| Crystal | Symmetry | Case | Functional | Remark | Result | measured |
|---|---|---|---|---|---|---|
| ScBrI2 | No. 11 | - | HSE06 | doubtful | CBM effective mass 1.02 mₑ | - |
| SnFe3Ge2 | No. 191 | -1.5% uniaxial strain along [11-20] | HSE06 | - | lowest zone-centre optic mode frequency (negative when imaginary) 56.19 cm-1 | - |
| Ag2InAlO4 | P-3m1 | - | MACE-MPA-0+D3(BJ) (machine-learned potential) | - | bulk modulus 134 GPa | - |
| AgMg2BO4 | No. 121 | - | AFQMC | - | cohesive energy (E_coh) 5.176 eV per atom | - |
| YMnSi | No. 129 | - | optB88-vdW | - | density of states N(E) averaged over approximately EF ± 0.2 eV 0.842 states/eV per atom; electron spin polarization in an energy window around EF -38.21 %; largest local magnetic moment (spin contribution) 1.959 μ_B | - |
| Hf6VMoSi4 | No. 12 | - | PBEsol | - | cell volume per atom 16.9 Å³ per atom | - |
| ordered Si0.5Ge0.125Sn0.375 | No. 160 | +2% biaxial strain in the (0001) plane | HSE06 | doubtful | E_strain 8.276 meV per atom | - |
| Cd2ZnS3 | No. 156 | - | r²SCAN | - | cell length a 4.027 Å; unit-cell parameter c 9.985 Å; density 4.575 g/cm^3; average nearest-neighbor distance 2.436 Å | - |
| ordered Ti0.5Zr0.5 | No. 51 | - | PBEsol | - | density 5.895 g/cm^3; average nearest-neighbor distance 2.959 Å; cell length a 4.834 Å; lattice parameter b 3.086 Å; unit-cell parameter c 5.253 Å; average Zr-site bond length (14 nearest neighbors) 3.191 Å | - |
| CaAuCuGe2 | No. 119 | - | PBEsol | - | cell volume per atom 18.5 Å³ per atom | - |
| LiPbIrH6 | No. 216 | - | HSE06 | - | density 7.055 g/cm^3; average nearest-neighbor distance 1.874 Å; cell length a 7.295 Å; average Li-site bond length (12 nearest neighbors) 2.584 Å | - |
| Ca3Te2Se | No. 71 | - | vdW-DF2 | doubtful | CBM effective mass 0.43 mₑ | - |
| KTlTeSe4 | No. 8 | +2.4% biaxial strain in the (001) plane, other dimensions held | r²SCAN | - | average nearest-neighbor distance 2.736 Å; shortest Tl–neighbor distance in the first coordination shell 3.315 Å; largest Tl–ligand distance in the first coordination shell 3.953 Å | - |
| γ-HAlO2 | No. 36 | - | optPBE-vdW | - | cell volume per atom 8.3 Å³ per atom | volume = 8.16 Å³/atom (diffraction) |
| WC-type zirconium monotelluride | - | +2.4% biaxial strain in the (10-10) plane | PET-OMat-S (machine-learned potential) | - | cell volume per atom 24.9 Å³ per atom | unstrained ZrTe (P-6m2): volume = 23.68 Å³/atom (diffraction) |
| Y2Ag2Se3S | No. 8 | - | PET-OMAD-S (machine-learned potential) | - | heat of formation -1.25 eV per atom | - |